an optimally tuned hybrid with spin-orbit coupling gives Cs1 H2 O3 P1 (P2_1/c) a computed electronic band gap of 10.06 eV.

r²SCANh gives Mo1 N4 Sc3 (P-1) a computed electronic band gap of 0.32 eV.

HSE06+D3 predicts that Bi2 Se3 (R-3m) has a computed electronic band gap of 0.58 eV. In the lab, it shows an optical gap of 0.29 eV (295 K, onset of interband absorption in infrared transmittance).

r²SCAN predicts that Co4SnSb12 (Im-3) has a computed electronic band gap of 0.00 eV.

HSE gives brownmillerite Ca2Al2O5 a computed electronic band gap of 5.34 eV.

r²SCAN+rVV10 gives Na2Zr(OH)6 (R-3) a computed electronic band gap of 5.41 eV.

G0W0 with spin-orbit coupling predicts that Cd1 Hg1 S1 Se1 (R3m) has a computed electronic band gap of 0.49 eV.

HSE06+D3 predicts that Ge5Te6 (R-3m) has a computed electronic band gap of 0.00 eV.